Simulation summary

We ran SevenNet-0 (machine-learned potential) on ScInN [R-3m] and found that its bulk modulus B0 is 40 GPa.

We ran DFT-r2SCAN on NaGaS₂ [I4/mcm] and found that its V/N is 22 Å^3/atom.

We ran WC on ordered W₀.₅Mo₁.₅Ta [Cmm2] and found that its V/N is 16 Å^3/atom.

We ran OFR2 on Ti2ZrNi [P4/mmm] and found that its V/N is 16 Å^3/atom.

When Ba₂WO₄ [I4/mmm] is calculated with SevenNet-l3i5 (machine-learned potential) (remark: doubtful: it relaxed to a cell whose proportions differ from the given one's by over 8%), the minimum optical phonon frequency ω_min at the Γ point (imaginary modes negative) is 73.13 1/cm.

We ran DFT-r2SCAN on BaZnSi₃ [I4mm] and found that its density is 4.631 g cm⁻³, its average nearest-neighbor distance is 2.712 angstrom, its a-axis lattice constant is 4.556 angstrom, its lattice parameter c is 9.915 angstrom and its first-shell ⟨d⟩ at the Si site is 2.559 angstrom.

We ran r²SCAN+rVV10 on In₅GaSe₃S₃ [P3m1] and found that its me* is 0.15 m₀.

We ran DFT-r2SCAN on Sn4AsI3Br2 [C2/m] and found that its hole eff. mass (directional harmonic avg.) is 0.131 m₀, its highest zone-center phonon frequency of the computed cell is 159.4 1/cm and its alloy formation enthalpy from the C2/m parent compounds Sn₄AsI₅ and Sn₄AsBr₅ is 0.066 meV per atom.

When Sc₃Ir₃Co₃Al₂In [Imm2] is calculated with WC, the DOS near EF (about ±0.4 eV) is 0.390 states/eV per atom.

We ran MACE-MPA-0 (machine-learned potential) on Ag₂Zn₅Al [I4/mmm] and found that its E_form is 0.0 eV/atom.

When FrCsAg₂Te₂ [P-3m1] is calculated with DFT-r2SCAN, the me* is 0.11 m₀.

When CaMgAuAl [Cmc2₁] is calculated with DFT-PBEsol, the V/N is 21 Å^3/atom.

When VIr₂Rh [P4/mmm] (+2% equibiaxial strain in (110), other strain components zero) is calculated with DFT-r2SCAN, the DOS near EF (about ±0.2 eV) is 0.512 states/eV per atom, the mean carrier speed at the Fermi energy is 5.038 10⁵ m/s, the strain energy per atom is 25.83 meV per atom and the mean in-plane stress σ∥ (positive = tensile) is 14.29 GPa.

We ran PBEsol+DMFT on 3R-MoS₂ ((0001) biaxial strain, ε = -1.6%) and found that its calculated Eg is 1.0 eV.

When CdTiSO₆ [P312] is calculated with mTASK (remark: doubtful), the hole eff. mass (directional harmonic avg.) is 2.343 m₀.

We ran vdW-DF-cx on Ti₃Se₅Te [P3m1] (remark: doubtful: it includes the strain energy of another functional's geometry) and found that its E_form is -1.1 eV/atom.

When MnIrCoGe [F-43m] (under 12 GPa) is calculated with DFT (LDA), the V/N is 12 Å^3/atom.

We ran MACE-MPA-0 (machine-learned potential) on CrGeS2 [R-3m] (remark: not the ground state) and found that its E_form is -0.3 eV/atom.

We ran PBEsol+DMFT on Ta₂ZrVN₄ [P4mm] (remark: not the ground state) and found that its maximum long-time d-shell magnetic moment in the paramagnetic phase is 1.242 μ_B, its maximum short-time (τ = 0) d-shell moment is 2.055 μ_B and its quasiparticle mass renormalization is 2.217.

When cristobalite-type AlPO₄ [I-4] (+0.75% [100] uniaxial strain) is calculated with DFT-r2SCAN, the strain energy per atom is -0.057 meV per atom and the uniaxial tensile stress (negative in compression) is 0.368 GPa.

When MnFe₇ [Fm-3m] is calculated with DFT-HSE06, the calculated Eg is 0.0 eV.

When BeAg2TiS4 [I-42m] (-3% uniaxial strain along [100]) is calculated with PET-OMat-S (machine-learned potential) (remark: without LO-TO splitting), the highest Γ-point phonon frequency is 474 1/cm.

We ran DFT-r2SCAN on ordered CdSe₀.₈Te₀.₂ [R-3m] and found that its DOS near EF (about ±0.2 eV) is 0.123 states/eV per atom.

We ran DFT-PBEsol on Cd₅Hg₂S₆Se [Imm2] (-1% [100] uniaxial strain) and found that its minimum optical phonon frequency ω_min at the Γ point (imaginary modes negative) is 20.00 1/cm.

We ran DFT-PBEsol on Sc₄TiN₄ [I4/m] (remark: without LO-TO splitting) and found that its highest Γ-point phonon frequency is 602 1/cm.

When dreyerite (BiVO₄) (+3% [001] uniaxial strain) is calculated with DFT-PBEsol, the V/N is 14 Å^3/atom. As measured, unstrained BiVO4 (I41/amd) has a volume of 14.63 Å³/atom (diffraction).

When Cs₂CaMgF₆ [Fm-3m] is calculated with DFT-PBEsol (remark: doubtful), the hole eff. mass (directional harmonic avg.) is 1.810 m₀.

We ran DFT-r2SCAN on YZnSn₂ [P4/nmm] ((001) biaxial strain, ε = +0.5%) and found that its V/N is 23 Å^3/atom.

When MgSiO₃ post-perovskite (under uniaxial strain of +2% in the [010] direction, other dimensions fixed) is calculated with DFT-PBEsol, the strain energy per atom is 3.753 meV per atom and the uniaxial tensile stress (negative in compression) is 7.854 GPa.

We ran r²SCAN+rVV10 on BaSn₂I₆ [R-3m] and found that its density is 4.769 g cm⁻³, its average nearest-neighbor distance is 3.273 angstrom, its a-axis lattice constant is 4.666 angstrom, its lattice parameter c is 62.93 angstrom and its Sn-site bond length averaged over the 6 nearest neighbours is 3.215 angstrom.

When Ca₂In₂S₅ [P-3m1] ((0001) biaxial strain, ε = -1.6%) is calculated with PET-MAD-S 1.6+D3(BJ) (machine-learned potential), the V/N is 24 Å^3/atom.

When In₃SbP₂As₂ [Amm2] (fixed In₃GaP₂As₂ cell) is calculated with DFT-r2SCAN (remark: without LO-TO splitting), the highest Γ-point phonon frequency is 340 1/cm.